At the GGA-PBE level, c-In₂O₃ shows a formation enthalpy of -1.56 eV per atom. In experiments on In2O3 (Ia-3), the formation enthalpy is -925.27 kJ/mol (298 K).
At the vdW-DF-cx level, rock-salt CaO (Fm-3m) shows a bulk elastic modulus of 114 GPa. Experiment gives it a bulk modulus of 110 GPa (rocksalt (B1), approximate value).
At the PET-OMATPES (a learned potential that was trained on r2SCAN), at its own relaxed structure and not DFT's level, H₃PO₄ (P2₁/c, No. 14) shows a formation enthalpy of -1.61 eV per atom. When it is measured, the formation enthalpy is -1279 kJ/mol (monoclinic).
According to MS2, SrGe2 (P-3m1) has a length of lattice vector a of 4.096 Å and a lattice parameter c of 5.175 Å. When it is measured, a = 4.104, c = 5.165 Å (experimental value quoted from Evers et al.).
At the r2SCAN+D3 level, FeSO₄ (Pnma, No. 62) (remark: D3 may have made this false) shows a cell volume per atom of 11.6 Å3/atom. When it is measured, the volume is 11.81 Å³/atom (293 K, diffraction).
According to rev-vdW-DF2, SnGa₄Ba₄Se₁₂ (P4̄2₁c, No. 114) has a cell volume per atom of 29.1 Å3/atom. As measured, it has a volume of 28.69 Å³/atom (153 K, diffraction).
According to vdW-DF3-opt2, GaSm₄SbS₉ (Aea2, No. 41) (remark: 4f levels left out) has a calculated Eg of 2.09 eV. Experiment gives it a band gap of 2.23 eV (orthorhombic).
At the HSE06+D3 level, BiTeI (P3m1, No. 156) (remark: the highest polar mode's) shows a Γ-point TO mode frequency of 162 1/cm.
At the PET-MAD (a learned potential that was trained on r2SCAN), at its own relaxed structure and not DFT's level, tetragonal WSi₂ (I4/mmm, No. 139) shows a cell volume per atom of 13.3 Å3/atom. Measurements on WSi2 (I4/mmm) find a volume of 13.48 Å³/atom (diffraction).
At the an optimally tuned hybrid with spin-orbit coupling level, yttrium gallium garnet (Ga₅Y₃O₁₂) (based on the r2SCAN crystal structure) shows a calculated minimum vertical gap between the valence and conduction bands of 6.24 eV. When it is measured, the band gap is 6.6 eV (garnet, 298 K).
At the MS2 level, RbYTe₂O₆ (Pnma, No. 62) shows a formation enthalpy of -1.97 eV per atom.
According to PBE0, MoCdTeO₆ (P4̄2₁m, No. 113) has a formation enthalpy of -1.49 eV per atom.
According to BLYP, B2 AlSc has a formation enthalpy of -0.46 eV per atom.
At the optB86b-vdW level, alpha-MgH₂ shows a length of lattice vector a of 4.505 Å and a lattice parameter c of 3.008 Å. Experimentally, it has a = 4.503, c = 3.012 Å (α, rutile type).
At the vdW-DF-cx level, CdSiO₃ (P2₁/c, No. 14) shows a cell volume per atom of 12.8 Å3/atom. Experiment gives it a volume of 12.62 Å³/atom (293 K, diffraction).
According to LAK, pyrochlore Y2Ti2O7 (Fd-3m) has a bulk elastic modulus of 199 GPa. In the lab, it shows a bulk modulus of 204 GPa (high-pressure X-ray diffraction).
According to r2SCAN+rVV10, Mo₃Al₂O₁₂ (P2₁/c, No. 14) has a cell volume per atom of 14.5 Å3/atom.
According to r2SCAN0, defect chalcopyrite ZnGa2S4 (I-4) has a formation enthalpy of -0.97 eV per atom.
At the GGA-PBEsol level, euclase (BeAlSiO₅H) shows a length of lattice vector a of 4.634 Å, a b-axis lattice constant of 14.348 Å, a lattice parameter c of 4.790 Å and a crystallographic angle β of 100.24 degrees. Experimentally, BeAlSiO5H (P21/c) has c = 4.633 Å (euclase, monoclinic, single crystal, 300 K, P21/a setting, single-crystal XRD, on the paper's own axes).
According to RPBE, diopside (MgCaSi₂O₆) (C2/c, No. 15) has a static dielectric constant κ of 9.2. When it is measured, the static permittivity is 7.16 (diopside, 60 Hz, 250 mesh powder in liquid, powder in dielectric liquid).
At the B3LYP level, RbSb (P2₁2₁2₁, No. 19) shows a length of lattice vector a of 7.374 Å, a b-axis lattice constant of 7.679 Å and a lattice parameter c of 13.166 Å. As measured, it has a = 7.197, b = 7.315, c = 12.815 Å (diffraction, on the paper's own axes).
At the BEEF-vdW level, L12 IrMn₃ (Pm3̄m, No. 221) shows a formation enthalpy of -0.23 eV per atom.
At the vdW-DF2 level, VNa₃B₆O₁₃ (P2₁2₁2₁, No. 19) shows a calculated minimum vertical gap between the valence and conduction bands of 3.22 eV.
At the rev-vdW-DF2 level, Rh2O3 (R-3c) shows a cell volume per atom of 10.7 Å3/atom.
At the BEEF-vdW level, orthorhombic Mo₂C shows a cell volume per atom of 12.6 Å3/atom.
At the GGA-PBEsol level, CuY (Pm3̄m, No. 221) shows a cell volume per atom of 20.1 Å3/atom.
According to PBE0, Ruddlesden-Popper TiSr₂O₄ (remark: without LO-TO splitting) has a maximum zone-center phonon frequency (no LO-TO splitting) of 577 1/cm. When TiSr2O4 (I4/mmm) is measured, the highest zone-centre phonon is 578 cm⁻¹ (powder, Raman).
According to optB86b-vdW, rock-salt EuS (remark: the same as without the splitting, since it is a metal in optB86b-vdW) has a highest Γ-point phonon frequency including LO-TO splitting of 214 1/cm. When it is measured, the zone-centre LO phonon is 266 cm⁻¹ (300 K).
At the vdW-DF3-opt2 level, CsB₃O₅ (P2₁2₁2₁, No. 19) shows a length of lattice vector a of 6.194 Å, a b-axis lattice constant of 8.505 Å and a lattice parameter c of 9.096 Å. When CsB3O5 (P212121) is measured, a = 6.213, b = 8.521, c = 9.17 Å (diffraction, on the paper's own axes).
At the r²SCAN level, L10 HgPt shows a formation enthalpy of -0.01 eV per atom.
At the RPBE level, MnWO4 (P2/c) (remark: without LO-TO splitting) shows a maximum zone-center phonon frequency (no LO-TO splitting) of 799 1/cm. Experiment gives it a highest zone-centre phonon of 885 cm⁻¹ (Raman and IR spectroscopy).
At the optB86b-vdW level, diaoyudaoite (Al₁₁NaO₁₇) shows a formation enthalpy of -3.14 eV per atom.